monoclinic Al2 As2 Ga2 In1 P3 (Cm) by PBE → V/N 22.9 Å³ per atom
rhombohedral C1 Hf1 N1 Nb1 (R3m), (11-20) face, t_film = 4.8 Å by PBE → electron work function 3.69 eV
trigonal S5 Se1 Zn6 (P3m1), Va(Zn)[0] defect (site 4 of 6), 36-atom host supercell by PBE (remark: doubtful: the moment doesn't fit the electron count, so bands are partly filled on this k-mesh) → total magnetization of the cell 0.949 Bohr magnetons, maximum site-projected spin moment 0.110 Bohr magnetons
IrO2, (001) film, about 10 Å thick, with Ge for the outermost Ir by PBEsol → D(E) averaged from about 0.2 eV below to about 0.2 eV above EF 0.431 states/eV per atom
Hg2ZnSeTe2 (Imm2), (100) surface, 4.4 Å film by HSEsol → calculated minimum direct band gap 2.006 eV
Na2TeO3 (P-3) by PBEsol → electron effective mass 1.10 m_e
orthorhombic Co3 Ge2 Nb2 Si1 Ta1 (Amm2) by PBEsol → magnetic moment per atom 0.14 μ_B/atom
hexagonal Hf1 N2 Ta1 (P-6m2), (11-20) face, t_film = 4.6 Å by vdW-DF2 → electron work function 3.74 eV
YTaSe6 (Pm) by PBE+D3(BJ) → a-axis lattice constant 5.293 Å, b 3.608 Å, unit-cell parameter c 9.595 Å, ρ 6.771 g/cc, average nearest-neighbor distance 2.612 Å, lattice parameter β (conventional cell) 95.61 deg
cubic Ca3 Mg1 Se4 (Pm-3m) by LDA → B0 57 GPa
monoclinic Al1 Ba1 Ga7 Sr1 (Cm) by MACE-MPA-0 (machine-learned potential) → V/N 22.5 Å³ per atom
orthorhombic lithium orthogermanate (Cmcm), Sb(Ge) defect, site fraction 1/4 by PBE+U → total magnetization of the cell 1 Bohr magnetons, maximum site-projected spin moment 0.261 Bohr magnetons
tetragonal As1 O8 P1 Y2 (I-4m2) by WC (remark: doubtful: it includes the strain energy of another functional's geometry) → alloy formation enthalpy from the I41/amd parent compounds YAsO4 and YPO4 6.186 meV atom⁻¹
epsilon-tantalum nitride (P-62m), (10-10) face, t_film = 16.5 Å by PBE → electron work function 3.90 eV; vs measured: TaN (phase not stated): work function = 4.3 eV (film, approximate, gate metal)
cubic Cd4 S3 Te1 (P-43m) by MACE-MPA-0+D3(BJ) (machine-learned potential) → alloy formation enthalpy from the F-43m parent compounds CdS and CdTe 29.10 meV atom⁻¹
rutile (titanium dioxide), (001) face, t_film = 5.9 Å by HSEsol → calculated VBM–CBM gap 4.21 eV; vs measured: bulk TiO2 (rutile, P42/mnm): band gap = 3.0 eV (direct)
monoclinic S3 Sb4 Te3 (Cm) by PBE+D3(BJ) → a-axis lattice constant 19.72 Å, b 4.085 Å, unit-cell parameter c 6.964 Å, ρ 5.801 g/cc, average nearest-neighbor distance 2.760 Å, lattice parameter β (conventional cell) 99.64 deg
L12 FePd3 (Pm-3m), (111) face, t_film = 6.7 Å by PBE → surface energy γ 1.44 J/m^2
alpha-vanadium(V) oxide (Pmmn) by PBEsol → V/N 12.7 Å³ per atom; vs measured: volume = 12.91 Å³/atom (diffraction)
trigonal Be1 O2 Zn1 (P3m1) by HSE06 → calculated widest DOS gap near the Fermi level EF 2.717 eV, calculated highest occupied to lowest unoccupied eigenvalue gap 2.717 eV
TiMoSi4 (F222) by PW91 (remark: doubtful: it includes the strain energy of another functional's geometry) → E_f -0.47 eV per atom
trigonal Gd1 In1 O6 Sc2 (P-3m1) by B3LYP (remark: doubtful: it includes the strain energy of another functional's geometry) → alloy formation enthalpy from the P-3m1 parent compounds GdScO3 and ScInO3 16.43 meV atom⁻¹
rhombohedral In1 Sb1 Te3 (R3m), ultrathin sheet, 3-layer slab by PBE+D3(BJ) (remark: doubtful) → D(E) averaged from about 0.2 eV below to about 0.2 eV above EF 0.157 states/eV per atom
SmPtSi3 (I4mm), (100) surface, 4.3 Å film by PBE → electron work function 4.30 eV